Simulation summary

Crystal & Space group & observed & Functional & Result \\
\hline
BiF5 & I4/m & - & HSE & E_f -1.80 eV atom⁻¹ \\
YCrS3 & Pnma & - & r²SCAN & magnetic moment per atom 0.00 μ_B/atom \\
PbI2 & P4/nmm & - & rev-vdW-DF2 & magnetic moment per atom 0.00 μ_B/atom \\
MgGaCl3 & R-3 & - & vdW-DF3-opt2 & volumetric mass density 2.62 g/cc; decomposition energy (negative if stable) 34 meV atom⁻¹ \\
SrCuSn2 & Cmcm & volume = 25.24 Å³/atom (diffraction) & r²SCAN & mean atomic volume 25.5 Å³ per atom \\
RbIO3 & Cc & - & r²SCAN & magnetic moment per atom 0.00 μ_B/atom \\
PdHg2 & Fm-3m & - & r²SCAN & volumetric mass density 12.69 g/cc; energy of cohesion 1.75 eV atom⁻¹; density of states at the Fermi energy 0.307 per eV per atom \\
ZrNb3 & Fm-3m & ZrNb3 (alloy, Im-3m): electron–phonon coupling constant = 1.3 (proximity electron tunnelling spectroscopy) & linear response in PBEsol & λ_ep 2.39 \\